Within DFT-PBEsol, LiCuTi4S8 in F-43m is found to have a V/N of 18 Å3/atom.

Within DFT-PBEsol, CN$_{2}$Ti$_{3}$(10-10) in P-3m1 (5.2 Å film) is found to have a N(E) within ~0.2 eV of E$_{F}$ of 0.504 states/eV per atom.

Within DFT-PBEsol, Ru$_{3}$Ta in Pm-3m is found to have a formation energy of -0.2 eV per atom.

α-AuTi$_{3}$(111) (11.6 Å film) was studied in PET-OMAD-S (machine-learned potential), where its surface energy equals 1.9 J m⁻².

The (11-20) surface of CoCu in R-3m (7.5 Å film) was studied in DFT-PBEsol, where its calculated bandgap energy equals 0.0 eV.

Within RPBE, a $\mathrm{Ge_{Se}}$ (q = 0) center in Ge$_{2}$SeSnTe$_{2}$ in P3m1 (24-atom cell, from the pure elements) (remark: doubtful: it includes the strain energy of another functional's geometry) is found to have a formation enthalpy of 1.6 eV.

FeMnSeTe in Pmm2 was studied in PBE+D3(BJ), where its formation energy equals -0.2 eV per atom.

ordered Hf$_{0.5}$Ti$_{0.5}$O$_{2}$ in Pc was studied in DFT-PBEsol, where its calculated bandgap energy equals 2.9 eV. Experiment gives Hf0.5Ti0.5O2 (orthorhombic, Pbcn) an optical gap of 3.42 eV (film, annealed, indirect allowed transition, XPS Hf:Ti 0.38:0.62, optical absorption).

monoclinic Ga$_{2}$O$_{3}$(100) (18.2 Å film) was studied in MACE-MPA-0+D3(BJ) (machine-learned potential), where its surface energy equals 0.7 J m⁻².

B1 PbS(001) (11.8 Å film) was studied in PET-OMat-S (machine-learned potential), where its surface energy equals 0.1 J m⁻².

Within DFT (LDA), a 2D slab of MoSeTe in Cm (1 layer) (remark: doubtful) is found to have an E$_{vac}$ − E$_{CBM}$ of 4.5 eV.

A $\mathrm{Sn_{Ge}}$ (q = 0) center (site 2 of 9) in ordered Sn$_{0.25}$Ge$_{0.75}$ in Cm (24-atom cell) was studied in DFT (LDA), where its N(E) within ~0.4 eV of E$_{F}$ equals 0.076 states/eV per atom.

Within DFT-PBE, Mg2InSn in Cmmm is found to have a volumetric mass density of 4.907 g/cc, a mean nearest-neighbor separation of 3.197 angstrom, an a-axis lattice constant of 6.663 angstrom, a b lattice parameter of 8.708 angstrom, a lattice parameter c of 3.291 angstrom and an In–neighbour distance averaged over the 12 closest atoms of 3.235 angstrom.

A $\mathrm{V_{Mg}}$ (q = 0) center in orthorhombic LiMgN (24-atom cell) was studied in B3LYP, where its calculated E$_{LUMO}$ − E$_{HOMO}$ equals 0.000 eV, its net magnetic moment of the simulation cell (spin only) equals 2 μ_B and its largest on-site spin moment equals 0.346 μ_B.

Bi$_{2}$Sb$_{2}$Se$_{3}$Te$_{3}$(010) in Cm (6.3 Å film) was studied in DFT-PBE (remark: doubtful: the gap is so narrow that the bands may be crossed or inverted), where its calculated E$_{g}$^dir equals 0.199 eV.

Within WC, ZrGa2-type Al$_{2}$Ti(010) (18.1 Å film) (remark: doubtful: it includes the strain energy of another functional's geometry) is found to have a surface energy of 1.7 J m⁻².

Within DFT-PBEsol, B$_{3}$C$_{3}$Ca in R3m is found to have a N(E) within ~0.4 eV of E$_{F}$ of 0.295 states/eV per atom.

Al$_{2}$AsIn$_{4}$N$_{4}$P in Cm was studied in SevenNet-0+D3(BJ) (machine-learned potential), where its V/N equals 17 Å3/atom.

Within DFT-PBE, a (100) film of Pd2Au3 (about 8 Å thick ({211} on the underlying cubic axes), with Pt for the outermost Pd) is found to have a vacuum work function of 5.5 eV.

Within MACE-MPA-0 (machine-learned potential), hcp Tb (remark: not the ground state) is found to have a V/N of 32 Å3/atom. In experiments on it, the volume is 31.97 Å³/atom (diffraction).

Ni$_{3}$Sb$_{2}$Sn$_{2}$ in C2/m (under -1% of biaxial strain in the (001) plane (on the ordered crystal's own axes)) was studied in DFT-PBE, where its a-axis lattice constant equals 12.22 angstrom, its b lattice parameter equals 4.054 angstrom and its lattice parameter c equals 5.355 angstrom.

Mg$_{2}$STe$_{3}$Zn$_{2}$ in Pmm2 was studied in PET-MAD-S 1.6 (machine-learned potential), where its frequency of the highest optical mode at Γ in the computed cell equals 340.0 cm⁻¹.

delta-NTi(110) (6.0 Å film) was studied in DFT-PBE, where its vacuum work function equals 3.3 eV. In the lab, NTi (Fm-3m) shows a work function of 3.74 eV (approximate value).

Within HSE06@PBE, TeZn(110) in F-43m (10.6 Å film) is found to have an E$_{vac}$ − E$_{CBM}$ of 3.1 eV. As measured, TeZn (F-43m) has an electron affinity of 3.5 eV (300 K).